Q: What does DFT-r2SCAN give for TlIrHfMg (space group F-43m, No. 216) (in the unit cell of MgHfIrAl)?
A: The computed band-gap energy is 1.1 eV.

Task: estimate the DFT (LDA) result for AuPdRhLa (space group Pmmm, No. 47).
Answer: DOS near EF (about ±0.2 eV) 0.422 states/eV per atom and average electron speed at the Fermi level 5.063 10⁵ m/s

Q: What does DFT (LDA) give for Cs2PdH4 (space group P42/mnm) (+3.6% uniaxial strain along [001])?
A: The strain energy is 1.127 meV atom⁻¹ and the axial stress under uniaxial loading (tensile positive) is 0.473 GPa.

Q: What does HSE12+SOC give for Li₂SiSe₃ (space group Imm2, No. 44)?
A: The computed direct gap Eg,dir is 2.111 eV.

Task: estimate the DFT-HSE06 result for In₄GaBAs₆ (space group Cm, No. 8).
Answer: mean atomic volume 25 Å³/atom

Task: estimate the DFT-r2SCAN result for Al₄Ga₂N₃As₃ (space group Pmm2, No. 25) (remark: without LO-TO splitting).
Answer: ω_max(Γ) 612 1/cm

In experiments on ZnS (P63mc), the volume is 19.81 Å³/atom (diffraction).
Task: estimate the DFT-PBEsol result for wurtzite ZnS (space group P63mc).
Answer: mean atomic volume 19 Å³/atom

Q: What does HSE12s give for ScInLi₂Se₃S (space group P1, No. 1)?
A: The computed direct gap Eg,dir is 3.556 eV.

Task: estimate the r²SCAN+rVV10 result for MoTiW₂Te₈ (space group Pmm2, No. 25).
Answer: DOS near EF (about ±0.4 eV) 0.408 states/eV per atom

Task: estimate the DFT-HSE06 result for CaGaH5 (space group P21) (+2% biaxial strain in the (001) plane).
Answer: computed band-gap energy 3.4 eV

Task: estimate the DFT-PBEsol result for TiZr₂MoN₄ (space group Cmmm, No. 65).
Answer: mean atomic volume 11 Å³/atom

Task: estimate the DFT-HSE06 result for CuInSn (space group P4/nmm) (remark: doubtful: it includes the strain energy of another functional's geometry).
Answer: formation energy 0.0 eV atom⁻¹

Q: What does DFT-PBEsol give for BiHgKBr₃Cl₃ (space group P1, No. 1) (remark: doubtful: it relaxed to a cell whose proportions differ from the given one's by over 8%)?
A: The bulk modulus K is 11 GPa.

Q: What does MACE-MPA-0 (machine-learned potential) give for PtNiSi (space group P3m1) (+1.2% uniaxial strain along [1-100])?
A: The strain energy is 0.817 meV atom⁻¹ and the axial stress under uniaxial loading (tensile positive) is 1.569 GPa.

Q: What does DFT-PBEsol give for ZrRh2 (space group P63/mmc) (on the lattice of NbRh2)?
A: The intrinsic resistivity at 300 K is 21 micro-ohm cm.

Q: What does DFT-PBEsol give for Al₅InSb₆ (space group R3, No. 146) (remark: without LO-TO splitting)?
A: The ω_max(Γ) is 314 1/cm.